Calculated properties

## wolframite indium tantalate (space group #13), -3% uniaxial strain along [100]
GGA-PBEsol results
cell parameter a: 4.695 Å
b: 5.889 Å
length of lattice vector c: 5.220 Å
density: 8.279 g/cc
mean nearest-neighbour (NN) spacing: 1.966 Å
minimum first-shell distance around In: 2.127 Å
observed: InTaO4 (wolframite, P2/c): a = 4.826, b = 5.775, c = 5.155 Å (powder XRD, on the paper's own axes)

## C40 TiSi2 (space group P6222), at 3 GPa
r²SCAN results
ΔV/V: -1.900 %